Au2KCs3P2 [Pm] | DFT (PBEsol) (remark: doubtful) | static dielectric constant 15.3
6H-SiC | r2SCAN+D3(BJ) | static dielectric constant 9.9; vs measured: static permittivity = 10 (6H, 300 K)
Bi2Ba2O2Te3 [C2/m] | r2SCAN meta-GGA | static dielectric constant 41.1
TaTlK2Se4 [I-42m] | DFT (PBEsol) | static dielectric constant 12.7
PdRbCsCl4 [Pmmm] | DFT (PBEsol) | static dielectric constant 5.0
LaTaO4 [Cmc21] | r2SCAN meta-GGA | static dielectric constant 47.0; vs measured: LaTaO4 (monoclinic P21/c): static permittivity = 21.2 (ceramic, 300 K, infrared reflectivity fit)
Zn2MgRbKSe4 [Cm] | r2SCAN meta-GGA | static dielectric constant 14.9
Al2Sr3P4 [C2/c] | r2SCAN meta-GGA | static dielectric constant 14.9
Zn4S3Te [Cm] | DFT (PBEsol) (remark: doubtful) | static dielectric constant 9.9
RhKCs2Cl6 [Fm-3m] | DFT (PBEsol) | static dielectric constant 7.7
NiAs-type MgTe, under biaxial strain of +0.5% in the (0001) plane | r2SCAN meta-GGA | static dielectric constant 18.8; vs measured: unstrained MgTe (β, wurtzite, P63mc): static permittivity = 6.1
PbCs2Cl2At2 [I4/mmm] | DFT (PBEsol) | static dielectric constant 11.4
Al2In2P3As [R3m], uniaxial strain ∥ [0001]: +2% | r2SCAN meta-GGA (remark: doubtful) | static dielectric constant 11.5
MgBaAsBr [P4/nmm], under biaxial strain of +1% in the (110) plane | r2SCAN meta-GGA | static dielectric constant 17.9
Li2Sr2PAs [P-6m2] | DFT (PBEsol) | static dielectric constant 24.4
Nb2CaO6 [C2/m] | r2SCAN meta-GGA | static dielectric constant 15.0; vs measured: Nb2CaO6 (Pbcn): static permittivity = 22.8 (298 K, component 11, at 5-500 kHz)
ZrBaO3 [I4/mcm], under biaxial strain of +1.5% in the (001) plane | DFT (PBEsol) | static dielectric constant 105.0; vs measured: unstrained ZrBaO3 (perovskite, Pm-3m): static permittivity = 43 (298 K)
Sc2SrBaS6 [Cm] | DFT (PBEsol) | static dielectric constant 15.7
MoZn3O6 [R3], under biaxial strain of +1% in the (0001) plane | r2SCAN meta-GGA | static dielectric constant 27.8
Mg3BeSeTeS2 [Cm], ε = +1.6% along [010], all other strain components zero | DFT (PBEsol) | static dielectric constant 7.9
PbAuAsO4 [P-1] | r2SCAN meta-GGA | static dielectric constant 12.8
Th2N2Se [P-3m1], -2% uniaxial strain along [1-100] | r2SCAN meta-GGA | static dielectric constant 21.3
ScCsFr2F6 [I4/m] | DFT (PBEsol) | static dielectric constant 10.8
CuPS3 [P42/mnm], P = 2 GPa | DFT (PBEsol) (remark: doubtful) | static dielectric constant 10.0